First-principles data

r2SCAN0 predicts that orthorhombic Ca2Ge (dicalcium germanide) (Pnma) has a lattice parameter along the a axis of 7.683 Å, a cell parameter along the b axis of 4.832 Å and a unit-cell edge length c of 9.013 Å. Measurements on Ca2Ge (Pnma) find a = 7.734, b = 4.834, c = 9.069 Å (diffraction, on the paper's own axes).